HSEsol run on hafnium titanate(0 1 0) slab [#11], film 3.6 angstroms in thickness finished: theoretical smallest direct gap = 5.550 eV
HSE06@PBE run on PbSnO2 [R3m], (11-20) surface, 5.7 Å film finished: theoretical smallest direct gap = 1.899 eV
optB88-vdW run on CdSnO3 [C2/m], (100) surface, 5.8 Å film finished: theoretical smallest direct gap = 1.038 eV [experiment: bulk CdSnO3 (Pnma): optical gap = 3.0 eV (at an unstated temperature)]
PBEsol run on magnesium metasilicate(1 0 0) slab [#12], film 5.2 angstroms in thickness finished: theoretical smallest direct gap = 3.002 eV [experiment: bulk MgSiO3 (enstatite, Pbca): band gap = 8.8 eV (300 K, normal-incidence specular reflectance)]